Calculated properties

## rock-salt YBi in Fm-3m
PBE results
lattice constant a: 6.330 Å
volumetric mass density: 7.801 g/cm3
average nearest-neighbor distance ⟨dNN⟩: 3.165 Å
experiment: a = 6.261 Å

## GaS in P6̄m2, no. 187
PBE+D3(BJ) results
lattice constant a: 3.608 Å
cell parameter along the c axis: 15.38 Å
volumetric mass density: 3.900 g/cm3
average nearest-neighbor distance ⟨dNN⟩: 2.355 Å
min. NN distance for Ga: 2.355 Å
experiment: GaS (P63/mmc): density = 3.86 g/cm³ (298 K)

## SnO₂ in C2/c, no. 15
PBE results
lattice constant a: 10.01 Å
b: 5.578 Å
cell parameter along the c axis: 7.412 Å
volumetric mass density: 4.968 g/cm3
average nearest-neighbor distance ⟨dNN⟩: 1.978 Å
conventional-cell β: 103.1 degrees
experiment: SnO2 (tetragonal, P42/mnm): density = 7 g/cm³

## LaGaO₃ in Imma, no. 74, uniaxially strained by +0.75% along [001]
PBE results
lattice constant a: 5.536 Å
b: 7.837 Å
cell parameter along the c axis: 5.640 Å
volumetric mass density: 6.966 g/cm3
average nearest-neighbor distance ⟨dNN⟩: 2.087 Å
minimum first-shell coordination distance d_min of La: 2.394 Å
experiment: unstrained LaGaO3 (perovskite, Pnma): density = 7.208 g/cm³ (from unit-cell volume)